Computed values

crystal, symmetry, functional, remark, result, measured
Mg3Pd4Bi, "R-3m, no. 166", r2SCAN, -, "electrons per atom (filled shells, Pd 4d) 9.6; band centre from the Fermi level (filled shells, Pd 4d) -3.09 eV; electrons per atom (filled shells, Bi 6s) 1.8; band centre from the Fermi level (filled shells, Bi 6s) -11.37 eV; electrons per atom (filled shells, Bi 6p) 3.7; band centre from the Fermi level (filled shells, Bi 6p) -3.79 eV", -
Cs2BaHgBr6, P21/c, r2SCAN+rVV10, -, "electrons per atom (filled shells, Br 4p) 5.7; band centre from the valence band top (filled shells, Br 4p) -0.96 eV", -
Ag4CoF7, "P-1, no. 2", r2SCAN+U shifted to the HSE06 gap, -, computed onset above band gap 0.04 eV; onset of direct absorption at 10 per μm 1.73 eV; direct absorption at 589 nm 12 per μm; efficiency of an ideal solar cell 0.5 μm thick by direct absorption 28.2 %, -
C11H11BrN2O2, P21, r2SCAN+rVV10, -, field gradient Vzz (Br) 65.8 ×10²¹ V/m²; field gradient's asymmetry (Br) 0.06; quadrupole coupling size (Br) 491 MHz; highest NQR line (Br) 246 MHz, -
La13Al2, "P-1, no. 2", r2SCAN, -, magnetisation 0.017 T; spin polarisation at Fermi level 1 %, -
Ba2SnSbAs, "P2_1/m, no. 11", r2SCAN+rVV10, -, field gradient Vzz (As) 17.2 ×10²¹ V/m²; field gradient's asymmetry (As) 0.09; quadrupole coupling size (As) 129 MHz; highest NQR line (As) 64.8 MHz, -
CsK2Cu2F7, "I4/mmm, no. 139", r2SCAN, -, volume 15.1 Å³/atom, -
Ir2NiGa, Fm-3m, r2SCAN, -, nearest neighbours (Ir–Ga) 2.58 Å; nearest neighbours (Ir–Ni) 2.58 Å, -
TiFeAl, "Pnma, no. 62", r2SCAN, -, computed band gap 0.00 eV, -
Pr3PtI3, "I4_132, no. 214", r2SCAN+rVV10, 4f levels left out, computed band gap 0.00 eV, -
FePdCu, "P2_1/m, no. 11", r2SCAN, -, mean Bader basin volume (Fe) 11.1 Å³; mean Bader basin volume (Pd) 16.1 Å³; mean Bader basin volume (Cu) 11.8 Å³, -
Gd5In3, "I4/mcm, no. 140", r2SCAN, -, nearest neighbours (Gd–Gd) 3.05 Å; nearest neighbours (In–In) 3.05 Å; nearest neighbours (Gd–In) 3.21 Å, -
NiZr2Se4, Cm, r2SCAN, -, nearest neighbours (Ni–Se) 2.29 Å; nearest neighbours (Zr–Se) 2.64 Å, -
Na4RuN3, "Cc, no. 9", HSE06, -, sizes of the largest moments within atomic spheres (Ru) 0.31 μB; sizes of the largest moments within atomic spheres (N) 0.29 μB, -
Li2LaNpF8, "I-4, no. 82", r2SCAN, -, "sizes of spin moments (with spin-orbit coupling, Np) 3.36 μB", -
Au7P10I, "P-31m, no. 162", r2SCAN, -, electron mass (in the ab plane) 0.63 m_e; electron mass (along c) 0.26 m_e, -
ZnCl2·3H2O, "P-1, no. 2", r2SCAN+rVV10, -, nearest neighbours (O–H) 0.97 Å; nearest neighbours (Zn–O) 2.04 Å; nearest neighbours (H–Cl) 2.21 Å; nearest neighbours (Zn–Cl) 2.24 Å, -
Sc6P2TeSe3, "C2/m, no. 12", r2SCAN, -, volume 20.8 Å³/atom, -
ordered Mg0.5Cd0.5I2, "R-3m, no. 166", r2SCAN+rVV10, -, computed band gap 2.79 eV, -
TiMnFeGe, "F-43m, no. 216", r2SCAN, -, permittivity at 633 nm (ε1) 6.9; permittivity at 633 nm (ε2) 28, -
Rb3Ca(PO4)2, "C2/m, no. 12", r2SCAN, -, formation energy -2.53 eV/atom, -
GeNF, "Cmc2_1, no. 36", r2SCAN+rVV10 shifted to the HSE06 gap, -, refractive index at long wavelengths 1.80; electronic permittivity 3.23; refractive index at 589 nm 1.82; birefringence at long wavelengths 0.182; birefringence at 589 nm 0.193; Abbe number 44, -
Mo2RhIr5, "Amm2, no. 38", r2SCAN, -, shear modulus 193 GPa; Young's modulus 491 GPa; Poisson ratio 0.27; density 18.2 g/cm³; hydrostatic bulk modulus 354 GPa; universal anisotropy index 0.09, -
Ti3CoC, Cmcm, r2SCAN, -, bulk modulus 171 GPa, -
ordered Ni3Sn0.5Ge0.5, "P4/mmm, no. 123", r2SCAN, -, interband ε2 (3 eV) 8.9; interband ε2 (5 eV) 8.8, -
BiMgIrO6, "P-31c, no. 163", r2SCAN, -, electron mass (in the ab plane) 0.73 m_e; electron mass (along c) 33 m_e, -
Sr7Cu44As23, "Fm-3m, no. 225", r2SCAN, -, interband ε2 (3 eV) 17; interband ε2 (5 eV) 7.7, -
PbFe2(P2O7)2, P-1, r2SCAN+U, -, volume 12.4 Å³/atom, "volume 12.16 Å³/atom (298 K, diffraction)"
Pb2CdO2BrCl, "Cm, no. 8", r2SCAN + SOC, -, r2SCAN gap with the coupling 2.50 eV, -
NaMo2(PO4)3, "C2, no. 5", r2SCAN+U, -, field gradient Vzz (Na) -0.89 ×10²¹ V/m²; field gradient's asymmetry (Na) 0.15; quadrupole coupling size (Na) 2.23 MHz; highest NQR line (Na) 1.12 MHz, -
Cs2KTlCl6, "Fm-3m, no. 225", r2SCAN+rVV10, -, "electrons per atom (filled shells, Cs 5p) 6.0; band centre from the valence band top (filled shells, Cs 5p) -5.95 eV; electrons per atom (filled shells, K 3p) 6.0; band centre from the valence band top (filled shells, K 3p) -10.86 eV; electrons per atom (filled shells, Tl 6s) 1.0; band centre from the valence band top (filled shells, Tl 6s) -5.57 eV", -
La12Ir6Sn, "Im-3, no. 204", r2SCAN, -, nearest neighbours (La–Ir) 2.73 Å; nearest neighbours (La–Sn) 3.79 Å, -